Calculated properties

Crystal; Space group; Case; Method; Remark; Result; experimental value
AgFe; P4/mmm, no. 123; -; EAM (force field); -; bulk modulus B_0 134 GPa; -
cubic CaF₂; -; +0.5% axial strain in the [001] direction; PBE; -; cell volume per atom 14.0 Å³ per atom; unstrained CaF2 (Fm-3m): volume = 13.59 Å³/atom (diffraction)
HS; F-43m, no. 216; -; PET-OMat-S (machine-learned potential); doubtful: it includes the strain energy of another functional's geometry; ΔH_f 0.88 eV/atom; -
Si₂CO₆; C2, no. 5; +1.2% axial strain in the [010] direction; LDA; -; "cell parameter a 7.461 Å; lattice parameter b 4.860 Å; c lattice constant 5.020 Å; crystal density 2.997 g cm⁻³; average distance from each atom to its closest neighbor 1.480 Å; shortest Si–X distance (X in the first shell) 1.605 Å"; -
Zr₃Si₃N₈; C2, no. 5; -; PET-OMAD-S+D3(BJ) (machine-learned potential); -; lowest optical phonon frequency at Γ (imaginary shown as negative) 114.8 cm^-1; -
TiPO₃; -; two-dimensional crystal; WC; -; "Fermi-level density of states 0.287 states/eV per atom; spin polarisation in the vicinity of the Fermi level -73.69 %; maximum site-projected spin moment 0.820 Bohr magnetons"; -
PtVSe₄; P2/m, no. 10; pressure: 6 GPa; PBE; -; "D(E) averaged from about 0.2 eV below to about 0.2 eV above E_F 0.481 states/eV per atom; spin polarisation in the vicinity of the Fermi level 56.95 %; maximum site-projected spin moment 1.265 Bohr magnetons"; -
WC-type MoC; -; +0.75% shear deformation between [1-100] and [11-20]; PBE; -; computed VBM–CBM gap 0.00 eV; unstrained MoC (phase not stated): band gap = 0 eV (a metal, no gap)
α-FeBiO₃; -; pressure: 5 GPa; PBEsol+U; -; maximum site-projected spin moment 4.029 Bohr magnetons; FeBiO3 (R3c) at ambient pressure: ordered moment = 3.8 μB (for Fe, approximate)
GaInSeTe; R3m, no. 160; -3% (0001) biaxial strain; LDA; -; lowest optical phonon frequency at Γ (imaginary shown as negative) 41.71 cm^-1; -
InGaSe2; -; sheet, +1.5% biaxial strain in its plane; PBEsol; doubtful; E_vac − E_VBM 5.82 eV; -
ordered Ta₁.₅Nb₁.₅Pb; R32, no. 155; -; PBE; -; ΔH_f 0.20 eV/atom; -
Ge₂N₂O; Cc, no. 9; +0.5% axial strain in the [010] direction; PBEsol; -; cell volume per atom 13.5 Å³ per atom; unstrained Ge2N2O (Cmc21): volume = 13.68 Å³/atom (diffraction)
GeSi4C5; I-4; -; PBEsol; -; "hole effective mass m_h* harmonically averaged over directions 0.468 m_e; Hill shear modulus 179.4 GPa; Young's modulus (Voigt–Reuss–Hill average) 420.7 GPa; second-order elastic constant C11 416.6 GPa; second-order elastic constant C12 92.81 GPa"; -
AlGaIn₂O₆; P-6m2, no. 187; -1% (11-20) biaxial strain; LDA; doubtful; hole effective mass m_h* harmonically averaged over directions 1.781 m_e; -
CoAg2Cu; Pmm2; -; PBEsol; -; magnetization M 0.40 μB/atom; -